| Crystal | Space group | System | measured | Functional | Remark | Result |
|---|---|---|---|---|---|---|
| cubic Mg2Ge | - | - | density 3.08 g/cm³ (antifluorite), a = 6.38 Å (300 K) | r²SCAN | - | density 3.142 g/cm³; mean distance to the nearest neighbour 2.750 Å; lattice constant a 6.352 Å; mean distance from the Ge site to its 8 nearest neighbours 2.750 Å |
| TiW2NbSi4 | Pmm2 | - | - | SCAN | - | density of states within about 0.2 eV of the Fermi level 0.443 states/eV per atom |
| ZrTaSi2 | P21/m, #11 | - | - | PBEsol | - | shortest distance from Ta to its first shell of neighbours 2.626 Å; longest distance from Ta to its first shell of neighbours 2.794 Å |
| PdS | P42/mmc, #131 | - | PdS (P42/m): volume 17.07 Å³/atom (diffraction) | PBEsol | - | volume 18.5 Å³/atom |
| LuV4Al8 | I4/mmm, #139 | - | - | PBE | - | volume 16.5 Å³/atom |
| SnCSi6 | P-42m | +2.25% uniaxial strain along [001] | - | rSCAN | - | volume 18.9 Å³/atom |
| ZrBr3 | P63/mcm, #193 | +2.4% biaxial strain in the (11-20) plane | - | r2SCAN+D3(BJ) | - | energy relative to the unstrained cell 5.428 meV/atom; mean in-plane stress, positive in tension 1.200 GPa |
| alpha-GeTe | - | -2% biaxial strain in the (0001) plane | - | GW (G0W0 from PBE) | doubtful: the gap is so narrow that the bands may be crossed or inverted | calculated smallest direct gap 0.401 eV |
| RbNaH2 | P4/mmm | - | - | GW (G0W0 from PBE) | - | calculated band gap 4.22 eV |
| InBAl2N4 | P-42m, #111 | - | - | PBE | - | volume 10.5 Å³/atom |
| GeZnO2 | P4mm, #99 | - | - | rVV10 | - | volume 15.2 Å³/atom |
| Ru2IrCo | P3m1, #156 | - | - | PBE | - | lattice constant a 2.705 Å; lattice constant c 25.34 Å; density 14.06 g/cm³; mean distance to the nearest neighbour 2.601 Å; shortest distance from Ru to its first shell of neighbours 2.562 Å; longest distance from Ru to its first shell of neighbours 2.712 Å |
| MgGeN2 | P3m1, #156 | - | - | PET-OMAD-S (machine-learned potential) | without LO-TO splitting | top optical phonon 815 cm-1 |
| NbAsF | Cmmm, #65 | - | - | PET-MAD-S 1.6 (machine-learned potential) | without LO-TO splitting | top optical phonon 466 cm-1 |
| SrPb | Cmcm, #63 | +2% uniaxial strain along [100] | unstrained SrPb (Cmcm): volume 35.66 Å³/atom (diffraction) | PBEsol | - | volume 35.8 Å³/atom |
| ZnPbS2 | P4mm, #99 | at 1 GPa | - | rev-vdW-DF2 | - | lattice constant a 4.830 Å; lattice constant c 3.783 Å; density 6.334 g/cm³; mean distance to the nearest neighbour 2.561 Å; shortest distance from Pb to its first shell of neighbours 2.996 Å; longest distance from Pb to its first shell of neighbours 3.142 Å |
| rocksalt CdS | - | started as rocksalt | a = 5.464 Å (powder); CdS (greenockite, hexagonal, P63mc): density 4.82 g/cm³ | PBE+D3(BJ) | - | density 6.019 g/cm³; mean distance to the nearest neighbour 2.711 Å; lattice constant a 5.422 Å; shortest distance from Cd to another atom 2.711 Å |
| PbMgSeTe | R3m, #160 | - | - | rVV10 | - | elastic constant C13 22.03 GPa; elastic constant C33 70.66 GPa; elastic constant C44 6.95 GPa |
| BiVO4 | P-4m2, #115 | - | - | rev-vdW-DF2 | - | density of states at the Fermi level 0.293 states/eV per atom |
| ordered Sn0.25Si0.75C | P3m1, #156 | +1.5% biaxial strain in the (0001) plane | - | PET-OMAD-S (machine-learned potential) | - | volume 12.0 Å³/atom |
| ZrCl4 | P2/c, #13 | -3% uniaxial strain along [100] | - | optB88-vdW | doubtful | hole mass (harmonic mean over directions) 1.536 m_e |
| ordered MoSe1.5Te0.5 | Imm2, #44 | +0.75% biaxial strain in the (010) plane | MoSe1.5Te0.5 (alloy, P63/mmc): optical gap 1.42 eV (1 layer, photoluminescence peak) | r2SCAN+rVV10 | - | calculated smallest direct gap 0.990 eV |
| TiGeC2 | P63mc, #186 | - | - | PET-MAD-S 1.6 (machine-learned potential) | - | lowest optical phonon at the zone centre (negative if imaginary) 93.22 cm⁻¹ |
| InAlAsSb | Pmm2, #25 | - | - | PBE | - | volume 29.6 Å³/atom |
| ordered W0.5Mo0.5S2 | P-6m2, #187 | +3.6% uniaxial strain along [0001], other dimensions held | unstrained W0.5Mo0.5S2 (alloy, P63/mmc): band gap 1.4 eV (photoluminescence at ambient conditions) | PBE+D3(BJ) | - | calculated band gap 1.01 eV |
| Ba2MnVO6 | Pmm2, #25 | +3% biaxial strain in the (001) plane | - | PBEsol | doubtful | energy relative to the unstrained cell 15.41 meV/atom |
| SnSi3C2Ge2 | Amm2, #38 | at 3 GPa | - | PBEsol | - | density of states within about 0.2 eV of the Fermi level 0.210 states/eV per atom |
| CaPbTi2O6 | P4/mmm, #123 | - | - | r²SCAN | - | calculated band gap 1.88 eV |
| ordered Sn0.125Si0.875 | P3m1, #156 | +1% biaxial strain in the (0001) plane | - | PBEsol | - | density of states within about 0.2 eV of the Fermi level 0.092 states/eV per atom; energy relative to the unstrained cell 2.395 meV/atom; mean in-plane stress, positive in tension 1.835 GPa |
| Pb3Ti2SnO9 | P4mm, #99 | -0.75% biaxial strain in the (001) plane | - | HSE06 | - | calculated smallest direct gap 3.615 eV |
| ordered Hg0.5Zn0.5S | P3m1, #156 | -3% uniaxial strain along [11-20] | - | Stillinger-Weber (force field) | - | energy relative to the unstrained cell 4.960 meV/atom; uniaxial stress, positive in tension -2.106 GPa |
| ordered Hf0.25Zr0.75S2 | Amm2, #38 | - | - | PBE0@PBE | - | calculated band gap 2.38 eV |